Within GGA-PBE, NbO10Ta2V (Amm2) (at 10 GPa) is found to have a V/N of 15.0 Å³/atom. sodium hexachlorotitanate (Fm-3m) was studied in r²SCAN, where its theoretical lowest direct band-gap energy E_dir equals 2.310 eV. When unstrained AlSb (phase not stated) is measured, the band gap is 1.6 eV (indirect, conduction minimum at X). wurtzite aluminum antimonide (P63mc) ((0001) plane strained biaxially by +1.5%) was studied in GW (G₀W₀@LDA), where its theoretical VBM–CBM gap equals 1.08 eV. AlGa2LuO6 (R3) was studied in GGA-PBE, where its V/N equals 10.5 Å³/atom. SeTe (P3221) (+1.6% (0001) biaxial strain, out-of-plane dimension fixed) was studied in PBE+D3(BJ), where its strain-induced change in total energy equals 2.418 meV per atom and its average in-plane normal stress (+ tensile, − compressive) equals 0.869 GPa. Within r²SCAN, C5Ge3Si4Sn4 (P3m1) is found to have a theoretical VBM–CBM gap of 0.00 eV. In experiments on Hf (P63/mmc), the volume is 22.38 Å³/atom (diffraction). Within PET-OMat-S (machine-learned potential), hafnium (Ibam) is found to have a V/N of 22.6 Å³/atom. Fe2Ni2PdPt3 (Pmm2) (uniaxial [001] strain of -1.6%) was studied in GGA-PBEsol, where its magnetic moment per atom equals 1.13 Bohr magnetons per atom. Within GGA-PBE, BLuNi4 (P6/mmm) is found to have a magnetic moment per atom of 0.00 Bohr magnetons per atom. Al3La2O9Y (Cmmm) (at 12 GPa) was studied in GGA-PBEsol, where its theoretical lowest direct band-gap energy E_dir equals 3.448 eV. HfSi2O6 (C222) was studied in MACE-MPA-0 (machine-learned potential), where its V/N equals 17.1 Å³/atom. Within GGA-PBEsol, WC-type MoN (P-6m2) (+2% uniaxial strain along [1-100], other dimensions held) is found to have a mean nearest-neighbor separation of 2.175 Å, a shortest bond length from Mo to its first coordination sphere of 2.175 Å and a distance from molybdenum to the furthest atom in its first coordination sphere of 2.190 Å. CaF4Mg (Pmn21) was studied in r²SCAN, where its theoretical VBM–CBM gap equals 7.16 eV. Experiment gives Nb2O5 (C2/c) a volume of 11.91 Å³/atom (diffraction). Within r²SCAN, niobium pentoxide (P2/m) is found to have a V/N of 13.8 Å³/atom. Cd2MgS2Se (P3m1) ((11-20) plane strained biaxially by -0.8%) was studied in GGA-PBEsol, where its V/N equals 24.9 Å³/atom. NbS3SeW (P3m1) (-2.4% (0001) biaxial strain, out-of-plane dimension fixed) was studied in PBE+D3(BJ), where its average DOS within approximately ±0.2 eV of the Fermi level equals 0.433 states/eV per atom. Experiment gives RuSc (Pm-3m) a = 3.203 Å (experimental lattice constant quoted from earlier work) and a density of 7.4 g/cm³ (B2). B2 RuSc was studied in GGA-PBEsol, where its cell length a equals 3.169 Å, its mass per unit volume equals 7.616 g/cm3, its mean nearest-neighbor separation equals 2.745 Å, its shortest bond length from Ru to its first coordination sphere equals 2.745 Å and its distance from ruthenium to the furthest atom in its first coordination sphere equals 2.745 Å. Within PBE+rVV10L, Ag5Ir5NaY (Cmm2) (at 9 GPa) is found to have an average DOS within approximately ±0.4 eV of the Fermi level of 0.613 states/eV per atom. In experiments on TiN (Fm-3m), the density is 5.43 g/cm³ (face-centred cubic) and a = 4.23 Å. Within GGA-PBE, titanium nitride is found to have a mass per unit volume of 5.363 g/cm3, a mean nearest-neighbor separation of 2.124 Å, a cell length a of 4.248 Å and a ⟨dNN⟩ (Ti site, 6-fold coordination) of 2.124 Å. Within rev-vdW-DF2, MnN2Sn (P3m1) is found to have an average DOS within approximately ±0.2 eV of the Fermi level of 0.442 states/eV per atom, a spin polarization ratio near the Fermi energy of -15.39 % and a largest single-site spin moment (m_max) of 2.223 μ_B. As2In3Sb (Cm) (ordered Cm structure with 44% unlike-atom pairs) was studied in r²SCAN (remark: doubtful: it includes the strain energy of another functional's geometry), where its energy relative to the Cm ordering with 50% unlike pairs equals 4.507 meV per atom. Mg6S7Zn (R-3m) was studied in GGA-PBE (remark: doubtful: it includes the strain energy of another functional's geometry), where its E_form equals -1.28 eV per atom. CaLi9Co2 (P6/mmm) was studied in GGA-PBEsol, where its magnetic moment per atom equals 0.24 Bohr magnetons per atom. Within MACE-MPA-0 (machine-learned potential), MgSc4Se8Zn (F-43m) ((001) plane strained biaxially by -3%) is found to have a V/N of 24.3 Å³/atom. CuKO (I4/mmm) was studied in RPBE, where its electron effective mass equals 0.59 m_0. Cd2MgO5Zn2 (C2/m) (uniaxial [100] strain of -2.25%) was studied in GGA-PBE, where its strain-induced change in total energy equals 2.783 meV per atom and its axial stress under uniaxial loading (tensile positive) equals -3.362 GPa. Al2CuRh (P4/mmm) ((001) plane strained biaxially by -2%) was studied in GGA-PBEsol, where its cell length a equals 2.912 Å, its c-axis lattice parameter equals 6.126 Å, its mass per unit volume equals 7.045 g/cm3, its mean nearest-neighbor separation equals 2.566 Å, its shortest bond length from Al to its first coordination sphere equals 2.566 Å and its distance from aluminum to the furthest atom in its first coordination sphere equals 2.566 Å. Within PET-OMat-S (machine-learned potential), Te8WZr (P422) is found to have a C44 of 9.86 GPa. Within GGA-PBE, a sheet of MoSe4W is found to have a minimum optical phonon frequency ω_min at the Γ point (imaginary modes negative) of 100.0 cm⁻¹. Within LAK, B4GaP5 (Cm) ((001) plane strained biaxially by +2.4%) is found to have an electron effective mass of 0.32 m_0. F2MnO2Sb (C2/c) was studied in PBE+U, where its E_form equals -2.31 eV per atom. Within MACE-MPA-0 (machine-learned potential), Ag3Ir3Sb2 (P4mm) is found to have a G_VRH of 28.77 GPa, an E_VRH of 79.17 GPa, a C11 of 177.8 GPa, a C12 of 126.0 GPa, a C13 of 86.01 GPa and a C33 of 98.14 GPa.